Q: What does HSE06+D3 give for CsO2Sb (space group P21/m)?
A: The average volume per atom is 23 A^3/atom.

Task: estimate the r²SCAN+rVV10 result for NaLi4I5 (space group Cmc21).
Answer: calculated bandgap energy 4.7 eV

When CuS (hexagonal covellite, P63/mmc) is measured, the linear thermal expansion coefficient is 15 10⁻⁶/K (along c, 300 to 700 K, powder X-ray diffraction).
Q: What does PBEsol, quasi-harmonic to first order give for copper(II) sulphide (space group F-43m)?
A: The direction-averaged linear CTE at room temperature from PBEsol is 5.4 ppm/°C, the average linear thermal expansion coefficient from 300 to 1000 K calculated with PBEsol is 6.7 ppm/°C, the PBEsol Grüneisen parameter γ at room temperature is 0.69 and the (∂P/∂T)_V at room temperature from PBEsol is 1.56 MPa/K.

Task: estimate the DFT (r2SCAN) result for ZrIrSb (space group F-43m).
Answer: formation energy from the elements -1.1 eV per atom

Task: estimate the r²SCAN, for the best-conducting or the mean polarisation result for Cu2Si4Y3 (space group P-62m) (remark: above a zero of ε1 at 0.99 eV that is too damped to count).
Answer: energy of the lowest-lying plasmon mode for the most conducting or the mean polarization 15.53 eV

Task: estimate the DFT (r2SCAN) result for caesium hexafluorotantalate (space group Pa-3).
Answer: formation energy from the elements -3.5 eV per atom

Q: What does DFT (r2SCAN) give for ScTcB2 (space group Pnma)?
A: The bulk modulus B is 216 GPa, the G-modulus is 139 GPa and the Young's modulus of elasticity is 343 GPa.

Q: What does r²SCAN+rVV10 give for Pb3Sb2Te6 (space group P2/m)?
A: The net spin moment is 0.0 Bohr magnetons per atom.